At the PBE level, ordered CsCl$_{0.5}$Br$_{0.5}$ (R$\bar{3}$m, rhombohedral) shows a mean atomic volume of 47.3 Å³/atom.

According to CHGNet 0.3.0 (machine-learned potential), Ag$_3$O$_4$ (silver(II,III) oxide) (P2$_1$/c, monoclinic) has a mean atomic volume of 13.9 Å³/atom. In experiments on it, the volume is 12.84 Å³/atom (diffraction).

At the r2SCAN level, Ga6P3Sb2As (C2) shows a mean atomic volume of 23.3 Å³/atom.

At the PBEsol level, VRuCoNiSi$_8$ (Cm, monoclinic) shows a mean atomic volume of 13.8 Å³/atom.